DFT results

| compound | symmetry | system | method | remark | result | observed |
|---|---|---|---|---|---|---|
| Hf3Ir5 | Pbam | - | r2SCAN | - | volume 16.4 Å³ per atom | - |
| ordered Sr₀.₅Ca₀.₅Sn₀.₇₅Ge₀.₂₅N | Pm | - | HSE06 | - | energy of formation -0.45 eV per atom | - |
| Zr3Si5C8 | P3m1 | - | PET-OMAD-S (machine-learned potential) | - | energy of formation -0.01 eV per atom | - |
| Pt8 Ta1 V1 | Cmmm | - | PET-OMAD-S (machine-learned potential) | - | bulk modulus 250 GPa | - |
| Ge1 Nb1 Ru1 | P-6m2 | - | r2SCAN | - | bulk modulus 223 GPa | - |
| Ba1 S3 Ti1 | Pm-3m | - | r2SCAN | - | density of states within about 0.2 eV of the Fermi level 0.172 states/eV per atom; shear modulus (Hill average) 42.72 GPa; Young's modulus (Hill average) 108.8 GPa; elastic constant C11 133.9 GPa; elastic constant C12 53.40 GPa; elastic constant C44 44.44 GPa | - |
| Al4 Ga1 N2 P3 | R3m | ε_biax = +1.6% in the (10-10) plane, all other strains zero | r2SCAN | - | mean distance to the nearest neighbour 2.116 Å; shortest distance from N to its first shell of neighbours 1.881 Å; longest distance from N to its first shell of neighbours 2.172 Å | - |
| Mg1 O3 V1 | Cmcm | (100) in-plane biaxial strain of +1.6% | CAM-B3LYP | - | net moment 0.20 μB per atom | - |
| Mg2 O6 Sb1 Y1 | R3 | - | TASK | - | calculated band gap 5.43 eV | - |
| O8 Ta3 | Pmma | -0.75% strain applied along the [010] axis | PBEsol | - | volume 13.3 Å³ per atom | unstrained O8 Ta3 (Pmma): volume 13.02 Å³/atom (diffraction) |
| HfSe3 | P21/m | -0.75% uniaxial strain along [010] | rev-vdW-DF2 | - | density of states within about 0.2 eV of the Fermi level 0.137 states/eV per atom; energy relative to the unstrained cell 0.624 meV/atom; uniaxial stress, positive in tension -0.894 GPa | - |
| Pt1 Si2 Ti1 | Pmmm | -1% strain applied along the [010] axis | PET-MAD-S 1.6 (machine-learned potential) | doubtful: it relaxed to a cell whose proportions differ from the given one's by over 8% | volume 14.0 Å³ per atom | - |
| Hf1 Pd10 V1 | C2/m | - | r2SCAN | - | density of states within about 0.4 eV of the Fermi level 0.796 states/eV per atom | - |
| Pd6MnNiS8 | P2/m | - | HSE06 | - | net moment 0.30 μB per atom | - |
| Fe1 Mn1 Pd1 Rh1 | I-4m2 | - | PBEsol+DMFT | - | largest lasting moment of a d shell in the paramagnet 3.645 μB; largest instantaneous moment of a d shell 3.799 μB | - |
| YCoFeGe2 | I-4m2 | - | AM05 | - | calculated band gap 0.00 eV | - |
| Mn4 Ni5 | I4/mmm | - | MACE-MPA-0 (machine-learned potential) | not the ground state; without LO-TO splitting | top optical phonon 224 cm⁻¹ | - |
| Ag4SiGeS6 | Cm | at 2 GPa | r2SCAN | - | hole mass (harmonic mean over directions) 0.963 m_e | - |
| Ag3 K1 Rb2 Sb2 | R-3m | (10-10) in-plane biaxial strain of +2% | HSE06 | - | calculated band gap 1.87 eV | - |
| Ta2Nb7 | C2/m | at 2 GPa | HSE12s | - | density of states within about 0.2 eV of the Fermi level 1.181 states/eV per atom | - |
| Al2 Ga1 In3 N6 | P1 | - | r2SCAN | doubtful | hole mass (harmonic mean over directions) 0.403 m_e | - |
| Cu5 Ni1 Rh2 | C2/m | - | r2SCAN | - | net moment 0.15 μB per atom | - |
| cubic SrTiO3 | Pm-3m | +4.5% shear strain between [001] and [110] | PBEsol | - | mean electron mass 0.53 electron masses | SrTiO3 (Pm-3m): electron mass 1.8 mₑ (roughly, a density-of-states mass, at light doping, below 9 K, from the electronic specific heat, on Nb-doped single crystals) |
| Cs1 Hg1 N3 O6 | R3 | (0001) in-plane biaxial strain of -3% | PBEsol+D3(BJ) | doubtful | hole mass (harmonic mean over directions) 1.239 m_e | - |
| Fe10MnCo | P-1 | - | HSE06 | - | calculated band gap 0.00 eV | - |
| O1 Tl2 | R-3m | +1.5% strain applied along the [11-20] axis | r2SCAN+D3(BJ) | - | volume 23.0 Å³ per atom | unstrained O1 Tl2 (R-3m): volume 22.51 Å³/atom (diffraction) |
| CdPb4S5 | I4/mmm | -2% uniaxial strain along [100] | r2SCAN | - | volume 25.5 Å³ per atom | - |
| Cr4BC | I422 | - | r2SCAN | - | energy of formation 0.01 eV per atom | - |
| ordered Zn₀.₈Hg₀.₂Se₀.₂Te₀.₈ | P1 | - | r2SCAN0 | - | calculated band gap 2.47 eV | - |
| Bi4 Cd3 Cu4 Ge1 | P-43m | - | PET-OMAD-S (machine-learned potential) | - | bulk modulus 67 GPa | - |
| Au2 Sn2 Sr1 | P4/nmm | - | PBEsol+D3(BJ) | - | volume 23.6 Å³ per atom | - |
| O6 Sn1 Sr2 Ti1 | Pmm2 | - | LDA+U | doubtful | volume 12.5 Å³ per atom | - |